Computed values

KNa2AcI6 (R3) by HSE06 → computed largest E_g near the Fermi energy 4.982 eV, computed energy of the lowest unoccupied state relative to the highest occupied state 4.982 eV
ordered Si0.5Ge0.5 (P-4m2), As replacing Ge (next to 4 Si), 1 in 32 by r2SCAN → computed largest E_g near the Fermi energy 0.461 eV, computed energy of the lowest unoccupied state relative to the highest occupied state 0.000 eV; vs experimental value: Si0.5Ge0.5 (alloy, amorphous): optical gap 1.45 eV (film, hydrogenated a-Si,Ge:H, about 50 at.% Ge, glow discharge, Tauc plot)
NaFeO2 (Pc), F replacing O (site 2 of 2), 1 in 16 by HSE06 → computed largest E_g near the Fermi energy 2.738 eV, computed energy of the lowest unoccupied state relative to the highest occupied state 2.738 eV, cell spin magnetic moment 1 Bohr magnetons, maximum local spin moment 3.889 Bohr magnetons
HfPt2S2Se4 (P3m1) by revM06 → computed largest E_g near the Fermi energy 2.120 eV, computed energy of the lowest unoccupied state relative to the highest occupied state 2.120 eV
SrYCuS3 (P21/m) by r2SCAN+D3(BJ)-ATM → computed largest E_g near the Fermi energy 0.958 eV, computed energy of the lowest unoccupied state relative to the highest occupied state 0.958 eV
Cd3Zn3S4Se2 (P1), neutral antisite Se on the S sublattice (site 1 of 2), 36-atom cell by r2SCAN → computed largest E_g near the Fermi energy 1.679 eV, computed energy of the lowest unoccupied state relative to the highest occupied state 1.679 eV
In3Al2NP4 (Cm) by HSE06 → computed largest E_g near the Fermi energy 0.376 eV, computed energy of the lowest unoccupied state relative to the highest occupied state 0.376 eV
cubic spinel CdIn2O4, Ga replacing In, 1 in 16 by HSE06 → computed largest E_g near the Fermi energy 2.540 eV, computed energy of the lowest unoccupied state relative to the highest occupied state 2.540 eV
ferroelectric LiTaO3 (R3c), Sc replacing Li, 1 in 8 by HSE06 (remark: doubtful: the moment doesn't fit the electron count, so bands are partly filled on this k-mesh) → computed largest E_g near the Fermi energy 4.831 eV, computed energy of the lowest unoccupied state relative to the highest occupied state 0.000 eV, cell spin magnetic moment 0.750 Bohr magnetons, maximum local spin moment 0.174 Bohr magnetons; vs experimental value: undoped LiTaO3 (R3c): band gap 4.7 eV
MnSbS2Cl (Pnma), Te replacing S (5-fold site), 1 in 16 by HSE06 (remark: not the ground state) → computed largest E_g near the Fermi energy 1.982 eV, computed energy of the lowest unoccupied state relative to the highest occupied state 1.982 eV, cell spin magnetic moment 40 Bohr magnetons, maximum local spin moment 4.574 Bohr magnetons
Mg2Zn5O7 (Immm), Cu replacing Zn (site 2 of 3), 20% Cu by PBEsol+D3(BJ) → computed largest E_g near the Fermi energy 0.317 eV, computed energy of the lowest unoccupied state relative to the highest occupied state 0.000 eV
Tl2SnO3 (Pnma) by HSE06 → computed largest E_g near the Fermi energy 1.771 eV, computed energy of the lowest unoccupied state relative to the highest occupied state 1.771 eV
FrRb2Br3 (P-3m1), neutral Br vacancy (next to 3 Fr and 3 Rb), 24-atom cell by HSE06 → computed largest E_g near the Fermi energy 4.174 eV, computed energy of the lowest unoccupied state relative to the highest occupied state 0.184 eV, cell spin magnetic moment 1 Bohr magnetons, maximum local spin moment 0.029 Bohr magnetons
Rb2Cu2STe (Amm2), neutral antisite Cu on the Te sublattice, 36-atom cell by RS-DDH → computed largest E_g near the Fermi energy 1.745 eV, computed energy of the lowest unoccupied state relative to the highest occupied state 1.745 eV, cell spin magnetic moment 1 Bohr magnetons, maximum local spin moment 0.101 Bohr magnetons
Ag2Te3Mo3O16 (C2) by LDA+U → computed largest E_g near the Fermi energy 1.941 eV, computed energy of the lowest unoccupied state relative to the highest occupied state 1.941 eV; vs experimental value: band gap 2.85 eV
TlSn2Br5 (Fmmm), Sb replacing Sn, 1 in 8 by vdW-DF3-opt1 → computed largest E_g near the Fermi energy 1.670 eV, computed energy of the lowest unoccupied state relative to the highest occupied state 0.000 eV
AlSb by DD-r2SCANH → computed largest E_g near the Fermi energy 1.936 eV, computed energy of the lowest unoccupied state relative to the highest occupied state 1.936 eV; vs experimental value: band gap 1.65 eV (indirect)
AgIn2Te3I (P1), neutral Te vacancy (next to 3 In), 28-atom cell by HSE06 → computed largest E_g near the Fermi energy 0.524 eV, computed energy of the lowest unoccupied state relative to the highest occupied state 0.296 eV
NiSnO3 (R3c) by mBJ → computed largest E_g near the Fermi energy 2.239 eV, computed energy of the lowest unoccupied state relative to the highest occupied state 2.239 eV
sodalite-type Sr4Al6O12S by RS-DDH → computed largest E_g near the Fermi energy 6.055 eV, computed energy of the lowest unoccupied state relative to the highest occupied state 6.055 eV
CdHg3Zn2S6 (P3m1) by HSE06 → computed largest E_g near the Fermi energy 1.211 eV, computed energy of the lowest unoccupied state relative to the highest occupied state 1.211 eV
Cu2CdSiS4 (Pmn21), Ge substituting for Cu, 1 in 8 by DD-r2SCANH (remark: doubtful) → computed largest E_g near the Fermi energy 1.091 eV; vs experimental value: undoped Cu2CdSiS4 (orthorhombic, Pmn21): band gap 2.45 eV
HfGe3Si2N8 (R3m), neutral N vacancy (next to 3 Ge and 1 Si), 28-atom cell by HSE06 → computed largest E_g near the Fermi energy 0.942 eV, computed energy of the lowest unoccupied state relative to the highest occupied state 0.000 eV
Na2HSI (P-1), Se replacing S, 1 in 6 by vdW-DF2 → computed largest E_g near the Fermi energy 3.194 eV, computed energy of the lowest unoccupied state relative to the highest occupied state 3.194 eV
GeSi5 (Pm), Al replacing Ge, 1 in 8 by HSE06 → computed largest E_g near the Fermi energy 0.680 eV, computed energy of the lowest unoccupied state relative to the highest occupied state 0.000 eV
InAlS3 (P63/mmc) by revTPSS → computed largest E_g near the Fermi energy 1.427 eV, computed energy of the lowest unoccupied state relative to the highest occupied state 1.427 eV
tetragonal zircon BiVO4 (I41/amd) by HSE06 → computed largest E_g near the Fermi energy 3.872 eV, computed energy of the lowest unoccupied state relative to the highest occupied state 3.872 eV
MgCd6ZnSe8 (P-42m), S replacing Se (next to 3 Cd and 1 Mg), 1 in 16 by r2SCAN+D4 → computed largest E_g near the Fermi energy 1.422 eV, computed energy of the lowest unoccupied state relative to the highest occupied state 1.422 eV
HfGeO4 (I41/amd) by GW (G₀W₀@r2SCAN) → computed largest E_g near the Fermi energy 6.631 eV, computed energy of the lowest unoccupied state relative to the highest occupied state 6.631 eV
K3NaCu2As2 (Pm), Mg substituting for Na, 1 in 4 by HSE06 → computed largest E_g near the Fermi energy 1.432 eV, computed energy of the lowest unoccupied state relative to the highest occupied state 0.000 eV
MgTa2O6 (P42/mnm), Sn substituting for Mg, 1 in 4 by HSE06 → computed largest E_g near the Fermi energy 2.223 eV, computed energy of the lowest unoccupied state relative to the highest occupied state 1.233 eV; vs experimental value: MgTa2O6 (P42/mnm): optical gap 4.28 eV (at an unstated temperature, from the absorption edge in transmission, on a single crystal)
Sr2CoNbO6 (Fm-3m), neutral O interstitial, 40-atom cell by RS-DDH → computed largest E_g near the Fermi energy 3.384 eV, computed energy of the lowest unoccupied state relative to the highest occupied state 3.384 eV